Task: estimate the MACE-MPA-0 (machine-learned potential) result for MgZn5CdO7 (Cm).
Answer: formation energy -1.7 eV atom⁻¹

Q: What does PBEsol give for Rh2O3(II)-type Ga2O3 (+1% biaxial strain in the (010) plane, other dimensions held)?
A: The lowest optical phonon frequency at Γ (imaginary shown as negative) is 130.7 cm⁻¹.

Task: estimate the PBEsol result for SrZnCdF6 (P312) (remark: doubtful: two programs disagree under PBEsol).
Answer: Δn (ne − no) -0.045

Task: estimate the r2SCAN result for HgAl2 (Fm-3m).
Answer: mean atomic volume 20 Å³ per atom

Q: What does rVV10 give for ZrAuCl6 (P-1) (-1% biaxial strain in the (010) plane)?
A: The lowest optical phonon frequency at Γ (imaginary shown as negative) is 54.91 cm⁻¹.

Q: What does HSE06 give for Mg2ScPd2 (C2/m) (+1.6% uniaxial strain along [001], other dimensions held)?
A: The lowest optical phonon frequency at Γ (imaginary shown as negative) is 80.13 cm⁻¹.

Q: What does optPBE-vdW give for LaCuAs (P63/mmc) (on the lattice of LaAgAs)?
A: The lowest optical phonon frequency at Γ (imaginary shown as negative) is 67.35 cm⁻¹.

Task: estimate the r2SCAN result for LiLuZn (P-62m).
Answer: lowest optical phonon frequency at Γ (imaginary shown as negative) 83.16 cm⁻¹

Q: What does r2SCAN give for NiCu2 (I4/mmm) (-2.4% uniaxial strain along [110])?
A: The mean atomic volume is 11 Å³ per atom.

Task: estimate the r2SCAN result for Sr2BiSbO6 (R-3) (at 2 GPa).
Answer: static dielectric constant ε0 28

Task: estimate the HSEsol+SOC result for rutile-type IrO2 (-3% uniaxial strain along [001]).
Answer: DOS within ~0.2 eV of EF 0.219 states/eV per atom

Task: estimate the LDA result for Co4Pt (Immm).
Answer: magnetic moment per atom 1.4 μB per atom

Task: estimate the rSCAN result for TiRuPdGa (I-4m2) (on the lattice of ZrRuPdGa).
Answer: DOS within ~0.2 eV of EF 0.339 states/eV per atom and mean magnitude of the group velocity on the Fermi surface 5.445 10⁵ m/s

Task: estimate the rVV10 result for In2IClBr4 (P1).
Answer: conduction-band effective mass 0.32 m_e

Task: estimate the HSE06 result for BaZrS3 (Cmmm).
Answer: calculated band-gap energy 1.4 eV
As measured, BaZrS3 (orthorhombic perovskite, Pnma) has a band gap of 1.96 eV (single crystal, 80 K, photoluminescence).

Task: estimate the HSE06 result for BaTa2As2O11 (R-3m).
Answer: unit-cell edge length a 5.451 Å, lattice constant c 29.17 Å, density 5.476 g/cc and avg. NN distance rNN 1.817 Å

Q: What does PET-OMat-S (machine-learned potential) give for LaPd4Pt (Cmmm)?
A: The polycrystalline shear modulus in the Voigt-Reuss-Hill approximation is 50.33 GPa, the Hill Young's modulus EH is 133.9 GPa, the ν_VRH is 0.330, the longitudinal wave speed cL in a polycrystal is 4.213 km/s, the S-wave velocity of the polycrystalline material is 2.121 km/s and the elastic Debye temperature θD is 266.4 K.

Task: estimate the r²SCAN+rVV10 result for NaBaAgSnSe4 (I-4).
Answer: direction-averaged hole mass mh (harmonic mean) 0.834 m_e

Q: What does HISS give for LaNiPdAs2 (I-4m2) (+1.5% biaxial strain in the (110) plane)?
A: The lowest optical phonon frequency at Γ (imaginary shown as negative) is 38.29 cm⁻¹.

Q: What does CAM-B3LYP give for SnBrI3 (P21) (at 1 GPa)?
A: The calculated direct gap Eg,dir is 4.904 eV.

Q: What does PET-OMAD-S (machine-learned potential) give for KZnSb (P4/nmm)?
A: The mean atomic volume is 28 Å³ per atom.
When KZnSb (P63/mmc) is measured, the volume is 31.24 Å³/atom (diffraction).

Q: What does LAK give for RuCuSn (P4/nmm)?
A: The DOS within ~0.2 eV of EF is 0.591 states/eV per atom.

Task: estimate the HISS result for V5Si (R-3m) (remark: doubtful: the cells may differ in a second way, such as a distortion that only some of them made, so their differences needn't come from the stated change; without LO-TO splitting).
Answer: maximum zone-center phonon frequency (no LO-TO splitting) 521 cm⁻¹

Q: What does r2SCAN give for CsCl2 (I4/mmm) (-1.5% uniaxial strain along [100])?
A: The calculated band-gap energy is 2.7 eV.

Task: estimate the SevenNet-l3i5 (machine-learned potential) result for LaCuZnGe2 (I-4m2).
Answer: mean atomic volume 19 Å³ per atom

Q: What does PBEsol give for Al4AsP3 (Pmm2)?
A: The formation energy is -0.5 eV atom⁻¹.

Task: estimate the PBEsol result for NbIr2 (I4/mmm).
Answer: lowest optical phonon frequency at Γ (imaginary shown as negative) 80.68 cm⁻¹

Q: What does SCAN+rVV10 give for Li2TlGaTe4 (I-4)?
A: The direction-averaged hole mass mh (harmonic mean) is 0.381 m_e.

Q: What does r2SCAN give for WMo2 (P-1) (+1.5% biaxial strain in the (010) plane)?
A: The maximum first-shell bond length around molybdenum is 2.782 Å and the relative change in the (010) interplanar spacing is -1.220 %.

Task: estimate the PET-OMat-S (machine-learned potential) result for NaSe (P63/mmc).
Answer: formation energy -0.8 eV atom⁻¹
In the lab, NaSe (P63/mmc) shows a formation enthalpy of -193.9 kJ/mol (reaction calorimetry in liquid ammonia).

Q: What does PET-MAD-S 1.6 (machine-learned potential) give for In2NP (P3m1)?
A: The lowest optical phonon frequency at Γ (imaginary shown as negative) is 42.69 cm⁻¹.

Task: estimate the r2SCAN result for double perovskite NaLa2TaO6 (+2% uniaxial strain along [100]).
Answer: ΔE vs. the undeformed cell 2.637 meV atom⁻¹ and uniaxial stress (tension positive) 3.074 GPa